Computed values

Formula, Symmetry, Case, Functional, Result, lab value
KNbO3, P4mm, -, PBEsol, unit-cell parameter a 3.969 Å; c-axis length 4.067 Å, "a = 3.996, c = 4.063 Å (diffraction)"
LaMg₄Zn₈, C2/m, -, r²SCAN, unit-cell parameter a 10.72 Å; b 9.357 Å; c-axis length 5.199 Å, -
AgPt₂, P3, "Co_Pt defect (site 1 of 4), sublattice concentration 1/24", r²SCAN, unit-cell parameter a 5.589 Å; c-axis length 6.963 Å; mean distance between the dopant and its 12 nearest neighbours 2.768 Å; relative change in mean atomic volume -0.530 %, -
CuPt₇, Fm3̄m, -, PBEsol, unit-cell parameter a 7.762 Å, "a = 7.789 Å (kitagohaite, Ca7Ge type, powder XRD)"
AgLaYZn, F4̄3m, "Au_Ag defect, sublattice concentration 1/8", r²SCAN, unit-cell parameter a 7.402 Å; mean distance between the dopant and its 8 nearest neighbours 3.171 Å; relative change in mean atomic volume -0.216 %, -
Ag₂Si₂Sm, Fmmm, -, PBEsol, unit-cell parameter a 5.935 Å; b 5.948 Å; c-axis length 10.51 Å, -
Hg3ZnSTe3, R3m, "In substituting for Zn, 1 in 4", r²SCAN, unit-cell parameter a 9.004 Å; c-axis length 10.89 Å; average nearest-neighbor distance at the doped site 2.519 Å; relative change in mean atomic volume 2.260 %, -
BaLa2Se3, P-3m1, -, r²SCAN, unit-cell parameter a 4.407 Å; c-axis length 10.97 Å, -
Ag₄CuS₂, R3̄m, -, r²SCAN, unit-cell parameter a 4.519 Å; c-axis length 21.67 Å; mass per unit volume 7.266 g/cm³; mean NN distance 2.488 Å; minimum distance between any two atoms 2.252 Å, -
Ge₂Rh₅Si, Pbam, -, r²SCAN, unit-cell parameter a 5.447 Å; b 10.33 Å; c-axis length 3.925 Å; mass per unit volume 10.35 g/cm³; mean NN distance 2.408 Å; minimum distance between any two atoms 2.346 Å, -
CuIr₂Ta, I4/mmm, -, r²SCAN, unit-cell parameter a 4.011 Å; c-axis length 7.185 Å; mass per unit volume 18.07 g/cm³; mean NN distance 2.692 Å; minimum distance between any two atoms 2.692 Å, -
Zr6AuBi2, P31m, "Sc substituting for Zr (11-fold site), 1 in 18", r²SCAN, unit-cell parameter a 7.918 Å; c-axis length 3.838 Å; mean distance between the dopant and its 11 nearest neighbours 3.245 Å; relative change in mean atomic volume 0.146 %, -
AlAsIn₄Sb₄, Imm2, "P_Sb defect (site 2 of 4), sublattice concentration 1/12", r²SCAN, unit-cell parameter a 4.485 Å; b 4.486 Å; c-axis length 31.73 Å; mean distance between the dopant and its 4 nearest neighbours 2.595 Å; relative change in mean atomic volume -2.088 %, -
BaCF₂MnO₃, P6₃/m, -, HSE06, unit-cell parameter a 4.924 Å; c-axis length 10.01 Å, "a = 4.912, c = 9.919 Å (diffraction)"
PdPt₂₃Te₁₂, Cm, -, r²SCAN, unit-cell parameter a 14.45 Å; b 11.49 Å; c-axis length 10.57 Å, -
Al₂CoRu, Cmmm, -, r²SCAN, unit-cell parameter a 4.124 Å; b 4.125 Å; c-axis length 5.806 Å; mass per unit volume 7.194 g/cm³; mean NN distance 2.510 Å; average nearest-neighbor distance around Co (CN = 8) 2.498 Å, -